According to GGA-PBEsol, BaSrTiMnO6 (Pmmm) has a maximum site-projected spin moment of 2.610 μ_B and a mixing energy relative to Sr2TiMnO6 and Ba2TiMnO6 in the P4/mmm structure of 5.472 meV/atom. According to DFT-LDA, the (001) face of rock-salt magnesium oxide (8.3 Å film) has a surface energy per unit area of 1.17 J/m2. When the (001) surface of MgO (Fm-3m) is measured, the surface energy is 1.2 J/m² ((001) face, extrapolated to 0 K, cleavage or contact angle). At the WC level, the (010) face of WMo (Cmmm) (6.7 Å film) shows a vacuum work function of 5.07 eV. At the r²SCAN level, the (11-20) face of LiBaBi (P-6m2) (7.3 Å film) (remark: doubtful: it includes the strain energy of another functional's geometry) shows a surface energy per unit area of 0.69 J/m2. According to PET-OMat-S (machine-learned potential), the (010) face of GaAlSe3 (Cc) (6.8 Å film) has a surface energy per unit area of 0.09 J/m2. According to GGA-PBEsol, the (001) face of rutile-type calcium bromide (11.0 Å film) has an ionization potential (IP) of 6.00 eV. According to HSE06@PBE, a (110) thin film of magnesium telluride (about 12 Å thick, with S for the outermost Te) has a computed band gap Eg of 1.27 eV. At the DFT-LDA level, the (11-20) face of MgCdTe2 (P3m1) (4.6 Å film) shows an electron affinity of 3.30 eV. According to MACE-MPA-0 (machine-learned potential), a neutral Pd vacancy in kotulskite (PdTe) (P63/mmc) (32-atom cell, Pd-rich) has a formation enthalpy of 0.47 eV. At the r²SCAN level, the (0001) face of Fe3Co2 (R-3m) (8.2 Å film) (remark: doubtful: it includes the strain energy of another functional's geometry) shows a surface energy per unit area of 2.91 J/m2. According to GGA-PBEsol, the (010) face of VMnB2 (Amm2) (6.0 Å film) has a total magnetic moment per atom of 0.19 μB/atom. At the GGA-PBE level, ZrTiN2 (C2/m) shows a unit cell dimension a of 13.70 Å, a b of 3.132 Å, a c of 6.267 Å, a D_calc of 6.362 g/cm³, an average distance from each atom to its closest neighbor of 2.171 Å and a β angle of the conventional unit cell of 103.3 degrees. At the GGA-PBE level, the (100) face of GaAl2Sb2As (Imm2) (6.4 Å film) shows a computed band gap Eg of 0.20 eV. At the GGA-PBEsol level, Ti3TaSi4 (Pmmm) shows a DOS near EF (about ±0.4 eV) of 0.583 states/eV per atom. At the HSE level, InGaAsP (I212121) shows a computed band gap Eg of 1.29 eV. According to MS2, a (001) thin film of niobium carbide (about 11 Å thick) has a vacuum work function of 3.60 eV. At the GGA-PBE level, the (100) face of CsRb (P4/mmm) (10.4 Å film) shows a surface energy per unit area of 0.08 J/m2. At the r²SCAN level, a neutral vacant Ba site in Ba2SnTiO6 (Amm2) (30-atom cell) shows a maximum site-projected spin moment of 0.169 μ_B. At the r²SCAN level, the (010) face of In2GaP3 (Imm2) (12.1 Å film) shows an electron affinity of 3.78 eV. At the HSE06@PBE level, CdMg3O4 (Pm) shows a computed band gap Eg of 3.25 eV. According to optB88-vdW, the (110) surface of K3GaP2 (C2/c) (14.6 Å film) (remark: doubtful: it includes the strain energy of another functional's geometry) has a surface energy per unit area of 0.29 J/m2. At the rVV10 level, BaGa5 (P6/mmm) shows a computed band gap Eg of 0.00 eV. At the PW91 level, the (111) surface of L12 MnPt3 (Pm-3m) (4.5 Å film) shows a total magnetic moment per atom of 1.20 μB/atom. At the r²SCAN level, a neutral Si vacancy in 3R-CaSi2 (R-3m) (48-atom cell) shows an average displacement of first-nearest-neighbor atoms away from the defect site of 0.011 Å and a displacement d_max of the most displaced host atom of 0.142 Å. At the r²SCAN+D3(BJ) level, an isolated sheet of ZnGeCl6 (C2) (2 layers) shows an average distance from each atom to its closest neighbor of 2.323 Å, a thickness excluding van der Waals radii of 8.581 Å and an average interlayer distance d of 5.885 Å. According to HSE06@PBE, a sheet of InGaSSe (R3m) (1 layer) has a computed band gap Eg of 2.72 eV. At the DFT-LDA level, the (0001) face of dhcp aluminum (7.1 Å film) shows a surface energy per unit area of 0.94 J/m2. Experiment gives Al (Fm-3m) a mean surface energy of 1.14 J/m² (at 23-32% of melting temperature, possibly oxidized surface, void annealing). According to GGA-PBE, the (110) face of MgZnO2 (P4/mmm) (12.6 Å film) has a computed Eg^dir of 2.965 eV. When MgZnO2 (alloy, P63mc) is measured, the band gap is 4.5 eV (film). At the AM05 level, a neutral Si-on-C antisite (site 1 of 3) in Si5C3Ge2 (P3m1) (30-atom cell, from the pure elements) (remark: doubtful: it includes the strain energy of another functional's geometry) shows a formation enthalpy of 0.37 eV. At the GGA-PBEsol level, SnIn (C2/m) shows an atomic volume of 26.1 Å³/atom. At the PBE+D3(BJ) level, HfSSe (P3m1) shows an atomic volume of 23.0 Å³/atom. At the rev-vdW-DF2 level, a neutral vacant Sn site in SnGeSeTe (R3m) (28-atom cell, from the pure elements) (remark: doubtful: it includes the strain energy of another functional's geometry) shows a formation enthalpy of 1.36 eV.